DFT results

Zn2Ga2N2SO (Pm, #6)
functional: DFT (PBEsol)
Debye temperature from elastic constants: 461.3 K

WN (P63mc), +1.6% biaxial strain in the (0001) plane, other dimensions held
functional: DFT (PBEsol)
remark: doubtful
strain energy per atom: 11.74 meV atom⁻¹

Ca2Zr3O8 (C2/m)
functional: r2SCAN meta-GGA
atomic volume: 14 Å^3/atom

intermetallic Ru5Pt4Mn (P4/mmm, #123)
functional: DFT (PBEsol)
remark: not the ground state; doubtful
calculated band gap: 0.0 eV

intermetallic Mo2Co5Rh (Amm2, #38), +3% biaxial strain parallel to (010)
functional: DFT (PBEsol)
atomic volume: 12 Å^3/atom

intermetallic Y2CoNi (P4/mmm, #123)
functional: rSCAN
magnetic moment: 0.2 Bohr magnetons per atom

intermetallic RhIn2 (Fm-3m, #225)
functional: DFT (PBEsol)
c44: 32.06 GPa
Poisson's ratio (Hill): 0.366
polycrystalline P-wave velocity: 4.120 km s⁻¹
polycrystalline shear wave velocity: 1.892 km s⁻¹
Debye temperature from elastic constants: 231.4 K

LiTaTe2 (P63/mmc)
functional: DFT (PBEsol)
atomic volume: 22 Å^3/atom

Ag2HgGeSe2Te2 (P1, #1)
functional: PET-OMAD-S (machine-learned potential)
bulk modulus B_0: 24 GPa

Ge3SeTe2 (P-3m1, #164)
functional: DFT (PBEsol)
remark: doubtful: the gap is so narrow that the bands may be inverted
conduction-band effective mass: 0.03 mₑ

zirconium nickel germanide ZrNi2Ge (P63/mmc, #194), +2.4% biaxial strain parallel to (0001)
functional: DFT-LDA
mean density of states in a window of roughly ±0.2 eV centred on E_F: 0.663 states/eV per atom

C4Br4S3 (P-1, #2)
functional: r2SCAN+D3(BJ)
static dielectric constant ε_0: 5

brookite TiO2 (Pbca, #61), applied [010]–[001] shear of +2.25%
functional: SCAN
conduction-band effective mass: 1.40 mₑ
experiment: unstrained TiO2 (anatase, I41/amd): electron mass 1 m_e (single crystal)

Ba4Bi2S (I4/mmm), at 3 GPa
functional: r2SCAN meta-GGA
hole effective mass (harmonic mean over directions): 0.543 mₑ

hafnium zirconium niobium nitride HfZrNbN2 (R3m, #160)
functional: PET-OMat-S (machine-learned potential)
bulk modulus B_0: 209 GPa

Cd2Zn4STe2Se3 (Cm, #8), -1% biaxial strain parallel to (001)
functional: r2SCAN meta-GGA
atomic volume: 26 Å^3/atom

BaVMnP2 (I-4m2)
functional: PET-OMat-S (machine-learned potential)
bulk modulus B_0: 56 GPa

Ti2Co2Pd2GaAl (P-4m2, #115), constrained to the Mn2Co2Pd2GaAl lattice
functional: HSE03
calculated band gap: 0.0 eV

W2MoS4Te2 (Cm, #8)
functional: r2SCAN+D3(BJ)
minimum first-shell distance around Te: 2.700 Å
largest Te–ligand distance in the first coordination shell: 2.716 Å

Al7PAs6 (R3m, #160), +2% biaxial strain parallel to (0001)
functional: GFN1-xTB (tight binding)
atomic volume: 22 Å^3/atom

Ti2Pd3Au4 (C2/m)
functional: r2SCAN meta-GGA
mean density of states in a window of roughly ±0.2 eV centred on E_F: 0.425 states/eV per atom

lithium manganese zirconium selenide Li2MnZrSe4 (P2/m, #10), magnetic ordering: ferromagnetic
functional: DFT (PBEsol)
magnetic moment: 0.6 Bohr magnetons per atom

lithium cadmium telluride Li2CdTe2 (P21/m, #11), 1.5 GPa
functional: r2SCAN meta-GGA
calculated E_g (direct): 1.133 eV

intermetallic CaPt2Al (P4/mmm, #123)
functional: MS-PBEl
mean density of states in a window of roughly ±0.2 eV centred on E_F: 0.393 states/eV per atom

hafnium tungsten oxide Hf7W6O30 (P3, #143)
functional: DFT (PBEsol)
atomic volume: 14 Å^3/atom

CsLiGeF6 (P312, #149)
functional: DFT (PBEsol)
a: 5.202 Å
unit-cell parameter c: 6.410 Å
volumetric mass density: 3.610 g/cc
mean nearest-neighbour distance: 1.970 Å

cadmium oxide CdO (Fm-3m, #225), under uniaxial strain of +0.75% in the [001] direction
functional: PET-OMAD-S (machine-learned potential)
remark: without LO-TO splitting
top zone-centre optical mode: 270 1/cm
experiment: unstrained CdO (rocksalt, Fm-3m): highest zone-centre phonon 262 cm⁻¹ (infrared measurements)

intermetallic MnRh2Cd4 (P4/mmm, #123)
functional: optB88-vdW
magnetic moment: 0.0 Bohr magnetons per atom

Mg4Sc6HfZr (I4/mmm), -2% biaxial strain in the (001) plane
functional: HISS
calculated band gap: 0.0 eV

intermetallic V2CrMn (Fm-3m, #225)
functional: PBEsol+SOC
calculated band gap: 0.0 eV

copper hafnium oxide CuHfO3 (R-3, #148)
functional: r2SCAN meta-GGA
mean density of states in a window of roughly ±0.2 eV centred on E_F: 0.635 states/eV per atom
electron spin polarization in an energy window around E_F: -100 %
maximum local spin moment: 0.660 μB

La2YIn3S6 (C2/m), +0.75% biaxial strain in the (010) plane
functional: HSE06 hybrid DFT
atomic volume: 28 Å^3/atom